DFT results

rutile NiF2 [P42/mnm] by vdW-DF-cx → elastic tensor component C<sub>33</sub> 209 GPa, elastic tensor component C<sub>44</sub> 40.4 GPa, elastic tensor component C<sub>66</sub> 96.0 GPa; vs experiment: C33 = 220.8 GPa (300 K, ultrasonic pulse superposition), C44 = 46.5 GPa (300 K, ultrasonic pulse superposition), C66 = 99.4 GPa (300 K, ultrasonic pulse superposition)
D023 HfAl<sub>3</sub> [I4/mmm, tetragonal] by PBEsol → enthalpy of formation -0.41 eV atom⁻¹; vs experiment: formation enthalpy = -148 kJ/mol (powder, 300 K, high-temperature direct drop calorimetry)
CuHg(SeO<sub>3</sub>)<sub>2</sub> [P2<sub>1</sub>/c, monoclinic] by B3LYP (remark: it relaxed far from the starting structure) → enthalpy of formation -0.69 eV atom⁻¹
zero-dimensional perovskite Cs<sub>4</sub>PbBr<sub>6</sub> by r2SCAN0 → a-axis length 13.809 angstrom, unit-cell parameter c 17.392 angstrom; vs experiment: a = 13.73, c = 17.32 Å (diffraction)